| compound | symmetry | system | functional | remark | result | measured |
|---|---|---|---|---|---|---|
| ordered Na0.5Li0.5Ta0.5Nb0.5O3 | R3, #146 | - | SevenNet-l3i5+D3(BJ) (machine-learned potential) | - | VRH shear modulus G 53.53 GPa; Young's modulus E in the Hill approximation 137.8 GPa; single-crystal elastic constant C11 190.5 GPa; single-crystal elastic constant C12 62.23 GPa; single-crystal elastic constant C13 66.99 GPa; single-crystal elastic constant C33 195.2 GPa | - |
| HfWVC3 | P-3m1, #164 | P = 15 GPa | PBE | - | lattice constant a 3.060 angstrom; length of lattice vector c 15.01 angstrom; calculated density 12.26 g cm⁻³; nearest-neighbor distance averaged over all atoms 2.143 angstrom; minimum distance from C to its nearest neighbors 2.082 angstrom; distance from C to its farthest first-shell neighbor 2.241 angstrom | - |
| NbMn2Al | Fm-3m, #225 | FM spin arrangement | PBE | - | V/N 13 Å^3/atom | - |
| MgIn2SnO6 | P-6m2, #187 | - | r2SCAN | doubtful: so small a gap may close between the k-points | theoretical bandgap energy 0.0 eV | - |
| Ca2NiWO6 | I4/m, #87 | - | r2SCAN | - | theoretical bandgap energy 1.9 eV | - |
| rock-salt aluminum arsenide | - | - | PW91 | - | near-Fermi-level density of states (DOS, window half-width ≈ 0.2 eV) 0.395 states/eV per atom; average electron speed at the Fermi level 7.452 10⁵ m/s | - |
| Bi2Sb2SeTe5 | Cm | - | PBE+D3(BJ) | - | V/N 31 Å^3/atom | - |
| wurtzite CdSe | P63mc | -3% uniaxial strain along [0001] | optB88-vdW | - | energy difference ΔE with respect to the unstrained lattice 4.312 meV/atom; uniaxial tensile stress (negative in compression) -1.498 GPa | - |
| rock-salt titanium nitride | Fm-3m, #225 | -0.75% [111] uniaxial strain | PET-MAD-S 1.6 (machine-learned potential) | - | wavenumber of the lowest-lying optical phonon at the Brillouin zone centre (negative if imaginary) 535.3 1/cm | - |
| Cu6TeSe5 | P3m1, #156 | -2% (0001) biaxial strain | PBE | doubtful: the k-mesh, or the interpolation on it, may be too coarse | near-Fermi-level density of states (DOS, window half-width ≈ 0.4 eV) 0.357 states/eV per atom | - |
| ordered InSe0.5S0.5 | - | 2D sheet | PET-OMAD-S (machine-learned potential) | - | formation energy per atom -0.5 eV/atom | - |
| LaEuO3 | P3m1 | - | PBEsol0 | - | largest single-site spin moment (m_max) 5.923 μB | - |
| HfSnSe4 | Cmmm, #65 | - | PET-OMAD-S (machine-learned potential) | - | V/N 26 Å^3/atom | - |
| SOD-magnesium oxide | - | - | LDA | - | theoretical min. direct gap 2.854 eV | MgO (rock salt, Fm-3m): band gap = 7.7 eV |
| L10 CoPt | P4/mmm, #123 | - | MACE-MPA-0 (machine-learned potential) | - | V/N 14 Å^3/atom | volume = 13.34 Å³/atom (diffraction) |
| AlP2N3 | C2/m, #12 | -0.5% (001) biaxial strain | rev-vdW-DF2 | - | V/N 12 Å^3/atom | - |
| bismuth dioxide (BiO2) | P4_2/mnm, #136 | P = 4 GPa | PBEsol | - | near-Fermi-level density of states (DOS, window half-width ≈ 0.2 eV) 0.366 states/eV per atom | - |
| Hf2MoN3 | P-3m1 | - | WC | - | formation energy per atom -1.6 eV/atom | - |
| ordered CuFeP0.5As0.5 | P4mm, #99 | - | PET-OMat-S (machine-learned potential) | - | V/N 12 Å^3/atom | - |
| PbTiO2S | P4/mmm, #123 | - | MS2 | - | directionally averaged hole effective mass (harmonic mean) 0.138 m₀ | - |
| perovskite-type rubidium niobate | Amm2, #38 | -4.5% biaxial strain in (001), no Poisson relaxation | PBEsol | - | low-frequency dielectric constant 26 | unstrained RbNbO3 (Amm2): static permittivity = 76 (powder, 200 K, dielectric measurement) |
| CuZr | Cmcm, #63 | - | SCAN | doubtful: it includes the strain energy of another functional's geometry | formation energy per atom -0.2 eV/atom | - |
| ordered In0.5Ga0.5As | P3m1, #156 | - | LDA | without LO-TO splitting | highest Γ-point phonon frequency 252 1/cm | - |
| Ba2SrTi3O9 | Cmm2, #35 | - | MACE-MPA-0 (machine-learned potential) | - | V/N 13 Å^3/atom | - |
| pyrophanite (TiMnO3) | R-3, #148 | - | HSE06 | not the ground state | magnetization M 1.0 μB/atom | - |
| Cd2Si2As3I3 | Cm, #8 | at the lattice parameters of Cd2Si2As3Br3 | revPBE | - | near-Fermi-level density of states (DOS, window half-width ≈ 0.2 eV) 0.278 states/eV per atom | - |
| ZnGeTe2 | P4/mmm | on the lattice of ZnCdTe2 | SCAN | - | theoretical bandgap energy 0.0 eV | - |
| nickel orthotellurate (Ni3TeO6) | R3, #146 | -1% (0001) biaxial strain | PBEsol | - | strain component in the direction normal to (0001) 1.095 % | - |
| In2AlSb3 | P3m1, #156 | - | r2SCAN | - | V/N 33 Å^3/atom | - |
| Pb3ZrSn2O9 | Cmmm, #65 | - | PBEsol | - | V/N 14 Å^3/atom | - |
| rock-salt strontium sulfide | - | - | TPSS | - | me* 0.41 m₀ | - |
| Ti3VO8 | Cmmm, #65 | - | PBE | - | theoretical bandgap energy 0.0 eV | - |